Computed values

r2SCAN+D3(BJ) predicts that GaS (space group R$\bar{3}$m) (-1% biaxial strain in the (10-10) plane) has a mean atomic volume of 21 A^3/atom. Experiment gives unstrained GaS (P63/mmc) a volume of 21.57 Å³/atom (diffraction). PBEsol predicts that TaCoNiGa (space group P$\bar{4}$2m) has a mean atomic volume of 13 A^3/atom. HSE06 gives Cs$_4$Li$_2$PBi (space group Amm2) a mean atomic volume of 41 A^3/atom. LAK predicts that Lu$_2$AlNbO$_7$ (space group Cm) (+0.8% biaxial strain in the (001) plane) has a mean atomic volume of 15 A^3/atom.